Computed values

compound & space group & case & observed & functional & remark & result \\
\hline
CsAuCuBr3 & Ama2 & - & - & DFT (PBE) & - & mass per unit volume 5.045 g/cm^3; mean nearest-neighbour distance 2.691 Å; cell length a 6.196 Å; b-axis length 14.29 Å; lattice constant c 9.414 Å; average distance from the Br site to its first coordination shell 2.713 Å \\
MgSe & P63mc & - & - & PET-MAD-S 1.6 (machine-learned potential) & - & volume 26.4 Å³/atom \\
Cs$_2$LaTa$_2$O$_8$ & P4/mmm & - & - & SevenNet-0 (machine-learned potential) & - & volume 18.2 Å³/atom \\
PdPb$_2$ & I4/mcm & -1% biaxial strain in the (001) plane & unstrained PdPb2 (C16, I4/mcm): band gap = 0 eV (a metal, no gap) & DFT-LDA & - & computed energy band gap 0.00 eV \\
CoCu & Cmme & - & - & LAK & - & magnetization M 0.94 Bohr magnetons per atom \\
Ti$_2$Ta$_2$Ni$_2$C & I-4m2 & - & - & DFT (PBE) & - & cell length a 8.172 Å; lattice constant c 11.49 Å \\
Mg2YCAs & P4mm & - & - & DFT (PBEsol) & doubtful: it relaxed to a cell whose proportions differ from the given one's by over 8% & computed energy band gap 0.00 eV \\
Ta2NbBiO10 & Pm & on the lattice of Ta2NbVO10 & - & DFT (PBE) & - & computed minimum direct band gap 0.956 eV \\
ScGeBi$_3$Se$_7$ & P3m1 & - & - & rev-vdW-DF2 & - & CBM effective mass 0.18 m_0 \\
CaGaSnH & P3m1 & - & a = 4.385, c = 4.968 Å (diffraction) & DFT (PBE) & - & mass per unit volume 4.591 g/cm^3; cell length a 4.390 Å; lattice constant c 4.974 Å; ⟨d⟩ from the Sn site to its 3 NNs 2.665 Å \\
SrFe$_2$F$_8$ & I422 & - & - & r2SCAN meta-GGA & - & maximum site-projected spin moment 4.260 Bohr magnetons \\
GeSe (germanium monoselenide) & - & isolated sheet, +1.5% biaxial strain in its plane & - & DFT (PBEsol) & - & computed minimum direct band gap 0.992 eV \\
Hf2ZrS5Se & P3m1 & -1.5% biaxial strain in the (0001) plane & - & PBE+D3(BJ) & doubtful: the gap is so narrow that the bands may be crossed or inverted & computed energy band gap 0.14 eV \\
AlBN$_2$ & P3m1 & -0.8% biaxial strain in the (0001) plane & - & DFT (PBE) & - & strain energy 1.800 meV per atom; average in-plane normal stress (+ tensile, − compressive) -4.411 GPa \\
SrI2 & Pnma & -1.5% uniaxial strain along [100] & - & HSE06@PBE & - & computed minimum direct band gap 4.739 eV \\
Cd$_2$SeTe & Cm & - & - & DFT (PBEsol) & - & cell length a 23.08 Å; b-axis length 4.452 Å; lattice constant c 7.269 Å; mass per unit volume 5.754 g/cm^3; mean nearest-neighbour distance 2.694 Å; β angle of the conventional unit cell 90.01 deg \\
GeSi$_5$N$_8$ & Pm & -1% uniaxial strain along [100] & - & GFN1-xTB (tight binding) & - & CBM effective mass 0.85 m_0 \\
CaCl2 & Fm-3m & - & CaCl2 (Pnnm): volume = 28.09 Å³/atom (diffraction) & r2SCAN meta-GGA & - & volume 25.0 Å³/atom \\
Ba$_2$SrHf$_3$O$_9$ & P-3m1 & - & - & r²SCAN+rVV10 & - & CBM effective mass 0.48 m_0 \\
Cu$_2$GaInO$_4$ & P-3m1 & - & - & r2SCAN meta-GGA & - & volume 12.3 Å³/atom \\
GaB3N2P2 & P3m1 & - & - & PET-OMat-S (machine-learned potential) & doubtful: it includes the strain energy of another functional's geometry & ΔH$_f$ -0.20 eV atom⁻¹ \\
LiTaO$_3$ (lithium tantalate) & P4/mbm & - & LiTaO3 (R3c): volume = 10.57 Å³/atom (293 K, diffraction) & PET-MAD-S 1.6 (machine-learned potential) & - & volume 11.3 Å³/atom \\
AgCuS (silver copper sulfide) & Cmcm & -1.2% biaxial strain in the (010) plane & unstrained AgCuS (Cmcm): volume = 18.00 Å³/atom (diffraction) & DFT-LDA & doubtful: it relaxed to a cell whose proportions differ from the given one's by over 8% & volume 16.1 Å³/atom \\
NiZnSn$_2$ & P-3m1 & at 2.5 GPa & - & r2SCAN meta-GGA & - & volume 18.5 Å³/atom \\